Calculated properties

* HfMn$_{4}$Al (F$\bar{4}$3m, no. 216), neutral point defect V$_{Hf}$, 24 atoms per supercell: mBEEF (remark: doubtful) net magnetic moment of the simulation cell (spin only) 17.11 μB
* ordered Mg$_{0.5}$Zn$_{0.5}$S (P$\bar{4}$m2, no. 115), neutral point defect He$_{i}$, +1.5% biaxial strain in the (001) plane, 32-atom supercell: GGA-PBEsol maximum host-atom displacement Δr$_{max}$ 0.068 Å
* ordered BeZn$_{2}$Te$_{0.5}$Se$_{2.5}$ (Cm, no. 8): GGA-PBEsol (remark: doubtful) average ε$_{∞}$ 7.245, static refractive index n(0) averaged over directions 2.692
* ordered Ta$_{0.5}$Nb$_{1.5}$O$_{5}$ (P1, no. 1), neutral point defect V$_{Nb}$ (site 1 of 3), 28 atoms per supercell: r²SCAN+D3(BJ) theoretical largest gap near E$_{F}$ 2.383 eV, theoretical occupied-unoccupied gap 2.383 eV
* La$_{6}$Co$_{2}$Pd, (11$\bar{2}$0)-oriented slab, ~14 Å thick ({10-10} of the parent hexagonal lattice): HSEsol density of electronic states g(E) within roughly 0.2 eV on either side of the Fermi level 0.883 states/eV per atom
* K2MgH3F (Immm), (100) surface, 9.9 Å film: SOGGA electron affinity χ 0.9 eV
* MgYRh (Pnma, no. 62), (010) slab, film thickness 8.1 Å: HSE E$_{vac}$ − E$_{F}$ 3.3 eV
* paratellurite (tellurium dioxide), point defect In$_{Te}$, sublattice concentration 1/8: HSE (remark: doubtful: a missing or small moment may come from starting with too little spin, or none) theoretical largest gap near E$_{F}$ 3.481 eV, theoretical occupied-unoccupied gap 0.000 eV; vs measured: undoped TeO2 (P43212): band gap = 3.69 eV (powder, 295 K, diffuse reflectance)
* sodium hexachlorozirconate (Na$_{2}$ZrCl$_{6}$) (R$\bar{3}$, no. 148), free-standing 2D crystal, 3-layer stack: r²SCAN+D3(BJ) theoretical E$_{g}$ 4.2 eV
* La$_{2}$CoAlO$_{6}$ (R$\bar{3}$, no. 148): MACE-MPA-0 (machine-learned potential) mean atomic volume 12 Å³ per atom
* V$_{3}$C$_{2}$ (Cmcm, no. 63): r²SCAN density of electronic states g(E) within roughly 0.2 eV on either side of the Fermi level 0.454 states/eV per atom
* Ba2LiOsO6 (Fm-3m), neutral Ba vacancy, 40-atom cell, from the pure elements: MACE-MPA-0 (machine-learned potential) E$_{form}$ 6.2 eV
* Ba3In2Bi4 (C2/m), (010) surface, 4.9 Å film: r²SCAN surface energy 0.5 J/m²
* Ba$_{2}$CuO$_{4}$ (I4/mmm, no. 139), neutral point defect V$_{O}$ (next to 1 Cu), 35 atoms per supercell: PBEsol+DMFT max. long-lived d moment (PM state) 0.199 μB, instantaneous d-shell moment (maximum over sites) 0.918 μB
* Rb$_{2}$CaZn$_{2}$S$_{4}$ (C2/m, no. 12): GGA-PBEsol average ε$_{∞}$ 4.574, static refractive index n(0) averaged over directions 2.139
* Rb$_{2}$Sn$_{2}$O$_{3}$ (R$\bar{3}$m, no. 166), neutral point defect V$_{O}$, 28 atoms per supercell: r²SCAN average outward movement of the atoms coordinating the defect site -0.225 Å, maximum host-atom displacement Δr$_{max}$ 0.225 Å
* MgMo2Si2 (P4/mbm): LAK density of electronic states g(E) within roughly 0.4 eV on either side of the Fermi level 0.145 states/eV per atom
* Mo3ReS6Se2 (Imm2, No. 44), Mo-site vanadium (next to 6 S), 1/6 substitution: r²SCAN+D3(BJ) density of electronic states g(E) within roughly 0.4 eV on either side of the Fermi level 0.246 states/eV per atom
* HfZr$_{4}$Ag (P4/mmm, no. 123), (110) slab, film thickness 4.4 Å: GGA-PBEsol E$_{vac}$ − E$_{F}$ 4.0 eV
* BaAuZn$_{2}$Ge (I4mm, no. 107), neutral point defect V$_{Ba}$, 25 atoms per supercell, pure elements as reference: r²SCAN+SOC (remark: doubtful: it includes the strain energy of another functional's geometry) E$_{form}$ 3.5 eV
* lithium hexafluorohafnate (Li$_{2}$HfF$_{6}$) (P$\bar{3}$1m, no. 162), neutral point defect N$_{i}$, 27 atoms per supercell: r²SCAN (remark: doubtful: a missing or small moment may come from starting with too little spin, or none) net magnetic moment of the simulation cell (spin only) 1 μB, largest on-site spin moment 0.510 μB
* hexagonal FeNiGe, (10$\bar{1}$0) slab, film thickness 10.4 Å: PBEsol+DMFT (remark: not the ground state) max. long-lived d moment (PM state) 2.230 μB, instantaneous d-shell moment (maximum over sites) 2.565 μB
* BeZn$_{3}$S$_{4}$ (P$\bar{4}$3m, no. 215), neutral point defect V$_{S}$, 32 atoms per supercell: HSE theoretical largest gap near E$_{F}$ 3.595 eV, theoretical occupied-unoccupied gap 3.595 eV
* InAlTe3 (P21/c), (001) surface, 11.1 Å film: HSE03 theoretical E$_{g}$ (direct) 1.438 eV